- ordered K0.25Cs0.75Br0.25I0.25Cl0.5 [P4/mmm], +3% shear, axes [001] and [100]: DFT (PBEsol) calculated Eg^dir 4.081 eV
- ordered Ga0.5Al0.5P0.5Sb0.5 [R3m], +1% equibiaxial strain in (0001): B3LYP calculated Eg^dir 1.319 eV
- CdSnO3 [R32], -1.5% equibiaxial strain in (11-20): DFT (PBE) calculated Eg^dir 0.636 eV [experimental value: unstrained CdSnO3 (Pnma): band gap = 3.0 eV (powder)]
- zinc-blende CuI: PBEsol+D3 calculated Eg^dir 1.634 eV [experimental value: band gap = 3.1 eV (γ, direct)]